## YRuSiH (P4/nmm)
r²SCAN results
calculated band gap: 0.00 eV

## MoO2(OH) (P1)
HSE results
calculated band gap: 1.28 eV

## Na2Nb4O11 (Cmm2)
GW (G0W0@r2SCAN) results
calculated band gap: 3.59 eV
measured: Na2Nb4O11 (C2/c): band gap = 3.6 eV (powder)

## chalcopyrite CuGaTe2
HSE results
calculated band gap: 1.39 eV
measured: band gap = 1.24 eV (chalcopyrite)

## Sc-Zr-Tc compound ScZrTc4 (F-43m)
r²SCAN results
calculated band gap: 0.00 eV

## PbP2O6 (C2)
r²SCAN results
calculated band gap: 4.82 eV

## YNi2B2 (yttrium nickel boride) (I4/mmm)
GGA-PBE results
calculated band gap: 0.00 eV

## Ga2Te3 (gallium telluride) (Cc)
GW (G0W0@r2SCAN) results
calculated band gap: 1.60 eV
measured: Ga2Te3 (F-43m): band gap = 1.1 eV (298 K)

## β-Sn2P2O7 (P-1)
HSE results
calculated band gap: 4.45 eV

## CsPbSb (cesium lead antimonide) (Cmc21)
HSE results
calculated band gap: 0.61 eV

## LiCaAl3N4 (I41/a)
r²SCAN results
calculated band gap: 3.56 eV

## BaAg2TiS4 (barium silver titanium sulfide) (I-42m)
r2SCAN+rVV10 results
calculated band gap: 0.69 eV

## SnTe (tin telluride) (Cmc21)
HSE results
calculated band gap: 0.55 eV
measured: SnTe (rock salt): band gap = 0.18 eV (300 K, direct)

## Li2S2 (P63/mmc)
HSE results
calculated band gap: 2.08 eV

## Pd2PtH2 (palladium platinum hydride) (I-4m2)
GGA-PBEsol results
calculated band gap: 0.00 eV

## TaWSe2S2 (P-6m2)
GGA-PBE results
calculated band gap: 0.00 eV

## CaLa3ON3 (R3m)
an optimally tuned hybrid with spin-orbit coupling results
calculated band gap: 1.93 eV

## YScSe2I2 (P21/m)
HSE results
calculated band gap: 2.48 eV

## Na2WO4 (C2/c)
HSE results
calculated band gap: 5.47 eV

## Ba9V2O8(PO4)4 (P-3m1)
HSE results
calculated band gap: 5.51 eV

## cubic K2PdBr6
HSE results
calculated band gap: 1.31 eV

## SnIF (P3m1)
G0W0 with spin-orbit coupling results
calculated band gap: 2.84 eV

## ThHfO4 (thorium hafnium oxide) (P2/c)
r²SCAN results
calculated band gap: 5.01 eV

## Cu2ZrTeI4 (I4/m)
HSE results
calculated band gap: 1.10 eV